When FeF3 in Pm-3m (spins up-down-up-down) is calculated with DFT-PBEsol, the mean nearest-neighbour distance is 1.925 Å. We ran DFT-r2SCAN on manganese sulfide (MnS) in I$\bar{4}$m2 and found that its total magnetic moment per atom is 0.00 μB per atom. When La$_2$TaNbO$_8$ in C2 ((100) biaxial strain, ε = -1.5%) is calculated with DFT-PBEsol, the volume is 13.3 Å³/atom. We ran rev-vdW-DF2 on As$_2$SSe$_2$ in R$\bar{3}$m and found that its calculated smallest direct gap is 0.336 eV. As measured, unstrained BN (F-43m) has a volume of 5.91 Å³/atom (diffraction). When BN in P-6m2 (+2% uniaxial strain along [1-100]) is calculated with GFN1-xTB (tight binding), the volume is 9.4 Å³/atom. We ran vdW-DF-cx on La2TiZnAs2O2 in P-4m2 and found that its density of electronic states g(E) within roughly 0.2 eV on either side of the Fermi level is 0.532 states/eV per atom. When Pd$_3$CuO in Pm$\bar{3}$m is calculated with PBEsol+DMFT, the largest long-lived d-shell local moment in the paramagnetic state is 0.091 μ_B, the largest instantaneous d-shell magnetic moment is 0.804 μ_B and the effective mass enhancement is 1.173. When Cd$_5$OSe$_4$ in I$\bar{4}$m2 is calculated with DFT-PBEsol, the compression modulus is 58 GPa. We ran DFT-r2SCAN on NaAu$_3$ZrTe$_4$ in Imm2 and found that its electron effective mass is 0.16 mₑ. When Hf$_4$Fe$_3$Pt in Pmmm (FM state) is calculated with DFT-r2SCAN, the density of electronic states g(E) within roughly 0.4 eV on either side of the Fermi level is 0.614 states/eV per atom, the DOS spin polarization near E$_F$ is 9.16 % and the maximum site-projected spin moment is 1.448 μ_B. In experiments on unstrained Se (hexagonal, P3121), the band gap is 1.74 eV (300 K). We ran r2SCAN+D3(BJ) on Se in C2/c (-0.5% biaxial strain in the (001) plane) and found that its calculated E$_{gap}$ is 1.10 eV. When Zn$_3$HgSe$_4$ in Fmm2 (Aem2-type ordering) is calculated with DFT-HSE06, the density is 6.021 g/cm³, the mean nearest-neighbour distance is 2.493 Å, the unit cell dimension a is 8.228 Å, the lattice parameter b is 8.232 Å and the c is 11.61 Å. We ran TM on Mg$_2$TiSiN$_4$ in Pmc2$_1$ and found that its volume is 11.4 Å³/atom. We ran DFT-r2SCAN on Sc$_2$AsSb in R$\bar{3}$m and found that its density of electronic states g(E) within roughly 0.4 eV on either side of the Fermi level is 0.164 states/eV per atom and its energy relative to the P4/mmm ordering is -49.25 meV atom⁻¹. We ran GAM on Al$_5$SeP$_4$ in R$\bar{3}$m and found that its density of electronic states g(E) within roughly 0.2 eV on either side of the Fermi level is 0.138 states/eV per atom. We ran DFT-r2SCAN on Sn$_4$C$_3$O in R$\bar{3}$m and found that its formation enthalpy is 0.71 eV/atom. When NaHgPbSb in F$\bar{4}$3m is calculated with HISS+SOC, the calculated E$_{gap}$ is 0.00 eV. When ZrTa3 in Fm-3m (on the lattice of TiTa3) is calculated with AM05, the stiffness matrix element C44 is 62.91 GPa, the Poisson's ratio (Voigt–Reuss–Hill average) is 0.378, the longitudinal sound velocity v$_l$ (polycrystalline) is 4.464 km s⁻¹, the transverse sound velocity v$_t$ of the polycrystalline aggregate is 1.975 km s⁻¹ and the Debye temperature from elastic constants is 256.3 K. When Nb2Ru in P-3m1 is calculated with DFT-PBEsol, the density of electronic states g(E) within roughly 0.2 eV on either side of the Fermi level is 0.479 states/eV per atom. We ran HSE06+D3(BJ) on W$_2$Mo$_2$S$_5$Te$_3$ in P3m1 (-2.4% strain along the [11$\bar{2}$0] axis, no transverse cell relaxation) and found that its calculated E$_{gap}$ is 0.60 eV. We ran DFT-r2SCAN on Sr$_2$CoH$_5$ in I4mm (with the lattice vectors of Sr$_2$IrH$_5$) and found that its calculated E$_{gap}$ is 0.40 eV. As measured, unstrained SrCu2O2 (I41/amd) has a = 5.48 Å (single crystal, X-ray diffraction) and a density of 5.54 g/cm³ (single crystal, X-ray density, X-ray diffraction). When SrCu2O2 in I41/amd (+1.5% biaxial strain in the (110) plane) is calculated with DFT-HSE06, the unit cell dimension a is 5.491 Å, the c is 9.982 Å, the density is 5.449 g/cm³, the mean nearest-neighbour distance is 1.982 Å, the distance from strontium to the closest atom in its first coordination shell is 2.498 Å and the maximum first-shell bond length around strontium is 2.745 Å. When Ba$_3$Fe$_2$PbO$_9$ in P$\bar{3}$m1 is calculated with PBEsol+SOC (remark: not the ground state), the density of electronic states g(E) within roughly 0.4 eV on either side of the Fermi level is 0.257 states/eV per atom, the maximum site-projected spin moment is 3.094 μ_B and the max. abs. orbital moment on a single atom is 0.016 μ_B. We ran DFT-PBEsol on Mg$_3$Au$_4$Ga in P4/mmm and found that its compression modulus is 97 GPa. We ran DFT-r2SCAN on ScNbMnFe in F$\bar{4}$3m and found that its total magnetic moment per atom is 0.53 μB per atom. We ran DFT-r2SCAN on Hf$_2$ZrNi$_4$Si$_4$ in Immm (-1% [001] uniaxial strain) and found that its maximum first-shell bond length around nickel is 2.786 Å and its mean lateral strain ε$_{lat}$ is 0.223 %. We ran DFT-PBEsol on D023 Pd$_3$In ((001) biaxial strain, ε = +1%) (remark: doubtful: the average over energy may be far from the value at the Fermi level itself, and can even change the other way) and found that its density of electronic states g(E) within roughly 0.2 eV on either side of the Fermi level is 0.476 states/eV per atom. We ran MACE-MPA-0 (machine-learned potential) on SrB2S4 in R-3 (+3% biaxial strain in the (0001) plane, other dimensions held) and found that its elastic strain energy is 11.87 meV atom⁻¹ and its mean in-plane stress σ$_∥$ (positive = tensile) is 2.515 GPa. When Rb$_2$In$_2$As$_2$O in C2/m is calculated with DFT-HSE06, the calculated smallest direct gap is 1.551 eV and the median ħω of optical transitions is 4.870 eV. When Mg2Hg3Se5 in I-4m2 (on the lattice of Mg2Hg3S5) is calculated with DFT-r2SCAN, the mean nearest-neighbour distance is 2.496 Å and the average distance from the Se site to its 4 nearest neighbors is 2.521 Å. When CoNiAl$_{12}$ in P$\bar{1}$ is calculated with GAM, the density of electronic states g(E) within roughly 0.4 eV on either side of the Fermi level is 0.396 states/eV per atom. We ran HSE06+D3(BJ) on Hf$_4$Se$_5$S$_3$ in Pm and found that its calculated smallest direct gap is 1.081 eV.